Crystal & Symmetry & Method & Result & observed \\
\hline
As2 Ba1 Ge2 & #105 & r²SCAN+rVV10 & electron DOS effective mass 0.81 mₑ; N$_c$ at room temperature 1.8e+19 cm⁻³; ΔE to next CB 0.44 eV; hole effective mass m$_h$* 0.30 mₑ; hole DOS effective mass 0.29 mₑ; effective density of states in the valence band at room temperature 3.8e+18 cm⁻³ & - \\
ordered Cs$_{0.5}$Na$_{0.5}$TlBr$_4$ & #82 & HSE & calculated minimum direct energy gap 2.63 eV; calculated E$_g$^SOC 2.52 eV; calculated minimum direct band gap with spin-orbit coupling 2.52 eV & - \\
Ca2 Cs3 F9 Rb1 & #164 & r²SCAN & volume 20.9 Å^3/atom & - \\
Sc2RhCuGa4 & Amm2 & r²SCAN & worst-axis ρ$_{0λ}$ 23.7 ×10⁻¹⁶ Ω m² & - \\
Ca1 Mn3 O15 Si5 Zn1 & #2 & r²SCAN+U & effective hole mass parallel to a 1.8 mₑ & - \\
ScHS & P-6m2 & r²SCAN & NN Sc–H separation 2.02 Å; NN Sc–S separation 2.68 Å & - \\
Ge4 Mo1 Ti1 & #12 & r²SCAN & Ti 3d projected DOS at the Fermi level (states/eV per Ti atom) 0.89; Mo 4d projected DOS at the Fermi level (states/eV per Mo atom) 0.44; Ge 4s projected DOS at the Fermi level (states/eV per Ge atom) 0.022; Ge 4p projected DOS at the Fermi level (states/eV per Ge atom) 0.13 & - \\
Cl9 Cs3 Hg2 Pb1 & #164 & r²SCAN+rVV10 & mercury 5d band centre (filled states only, valence band top at zero) -6.20 eV; 3p-projected electron count per Cl site in the occupied bands 5.6; chlorine 3p band centre (filled states only, valence band top at zero) -2.44 eV & - \\
C1 Nb1 V1 & #156 & r²SCAN & imaginary part of the interband dielectric function at 3 eV 21; imaginary part of the interband dielectric function at 5 eV 10 & - \\
KCO2N5 & P21/c & r²SCAN & E$_{hull}$ 636 meV per atom; cohesive energy of the solid 4.37 eV atom⁻¹; density ρ 2.01 g/cm³ & - \\
Ba1 Ge1 Pd4 & #12 & r²SCAN & imaginary part of the interband dielectric function at 0.5 eV 58; imaginary part of the interband dielectric function at 0.75 eV 36; imaginary part of the interband dielectric function at 1 eV 32; imaginary part of the interband dielectric function at 1.25 eV 26; imaginary part of the interband dielectric function at 1.5 eV 19; imaginary part of the interband dielectric function at 2 eV 15 & - \\
Al6 Ga1 Hf2 & #12 & r²SCAN & free-carrier plasma frequency 4.56 eV; root-mean-square Fermi velocity 6.90 ×10⁵ m/s; resistivity–mean free path product (ρλ) 17.2 ×10⁻¹⁶ Ω m²; minimum plasma energy ħω_p 3.43 eV; ω$_p$,max 5.70 eV; figure of merit ρλ along the optimal transport axis 11.6 ×10⁻¹⁶ Ω m² & - \\
Ga4 Ir5 Nb1 & #123 & r²SCAN & single-crystal elastic constant C11 412 GPa; single-crystal elastic constant C12 142 GPa; single-crystal elastic constant C13 215 GPa; single-crystal elastic constant C33 336 GPa; single-crystal elastic constant C44 105 GPa; single-crystal elastic constant C66 93.7 GPa & - \\
Cl5 Li1 Tl1 Tm1 & #15 & r²SCAN+rVV10 & electron effective mass in a direction tilted 20 degrees from the a axis 0.82 mₑ; m$_e$* at 20° from the ab-plane normal 1.6 mₑ; electron effective mass m$_e$* along the b direction 2.3 mₑ & - \\
Br1 I2 Pa1 & #44 & r²SCAN+rVV10 & formation energy per atom -1.25 eV atom⁻¹ & - \\
Am1 Br3 Tl1 & #63 & r²SCAN+rVV10 & NN Am–Br separation 2.97 Å; NN Tl–Br separation 3.27 Å & - \\
Ga1 S5 Sc6 & #12 & r²SCAN & single-crystal elastic constant C44 79.2 GPa; single-crystal elastic constant C55 79.2 GPa; single-crystal elastic constant C66 63.1 GPa; single-crystal elastic constant C15 -21.2 GPa; single-crystal elastic constant C25 21.6 GPa; single-crystal elastic constant C35 0.6 GPa & - \\
Cd1 Na1 S3 Sb1 & #15 & r²SCAN & bulk modulus B$_0$ 23 GPa & - \\
SrCuIn & C2/m & r²SCAN & Fermi-level density of states 0.50 per eV per atom & - \\
Li3 S3 Se1 Ta1 & #160 & r²SCAN+rVV10 & electron DOS effective mass 5.9 mₑ; N$_c$ at room temperature 3.6e+20 cm⁻³; ΔE to next CB 0.00 eV; hole effective mass m$_h$* 2.5 mₑ; hole DOS effective mass 6.7 mₑ; effective density of states in the valence band at room temperature 4.3e+20 cm⁻³ & - \\
Ir2 La6 Ni1 & #14 & r²SCAN & Fermi-level density of states 1.02 per eV per atom & - \\
Al1 Nb5 Ta2 & #139 & r²SCAN & mean Ta Bader volume 18.7 Å^3; mean Nb Bader volume 17.9 Å^3; mean Al Bader volume 16.1 Å^3 & - \\
Ga1 Mg2 Pd1 & #11 & r²SCAN & modulus of the gallium nuclear quadrupole coupling e²Qq/h 26.5 MHz; highest nuclear quadrupole resonance frequency of gallium 14.9 MHz & - \\
Cl4 Cr1 Li2 & #15 & r²SCAN+U & dE_g/dP -80.7 meV/GPa; calculated band gap volume deformation potential 2.32 eV; calculated direct band gap deformation potential ∂E$_g$,dir/∂ln V 2.05 eV; d ln M/d ln V 0.08; B 28.7 GPa & - \\
C3H5N9O3 & P21 & r²SCAN+rVV10 & volume 9.5 Å^3/atom & volume = 9.95 Å³/atom (100 K, diffraction) \\
Mn2 O6 Pd1 & #12 & r²SCAN+U+rVV10 & bulk/shear modulus ratio 1.58; compressional wave velocity 5.26 km/s; sound velocity v$_T$ (shear mode) 3.08 km/s; Debye velocity 3.42 km/s; Debye temperature 460 K; κ$_L$,min 1.3 W/mK & - \\
Eu3 O14 Sb3 Sc2 & #8 & r²SCAN & formation energy per atom -2.73 eV atom⁻¹ & - \\
Ni3 Pt1 Y4 & #25 & r²SCAN & calculated E$_g$^SOC 0.00 eV & - \\
Cl2 F2 Pu1 & #65 & r²SCAN+rVV10 & absolute value of the spin moment μ$_S$ at the Pu site (SOC included) 3.25 Bohr magnetons; net spin magnetisation including spin-orbit coupling 3.85 μB per formula unit & - \\
K2ReBr4Cl2 & C2/m & r²SCAN+rVV10 & effective mass of electrons 2.60 mₑ & - \\
Al4 Co1 Y1 & #51 & r²SCAN & imaginary part of the interband dielectric function at 0.5 eV 23; imaginary part of the interband dielectric function at 0.75 eV 20; imaginary part of the interband dielectric function at 1 eV 28; imaginary part of the interband dielectric function at 1.25 eV 39; imaginary part of the interband dielectric function at 1.5 eV 44; imaginary part of the interband dielectric function at 2 eV 25 & - \\
Bi1 F12 K6 & #148 & HSE & calculated E$_{gap}$ 0.00 eV & - \\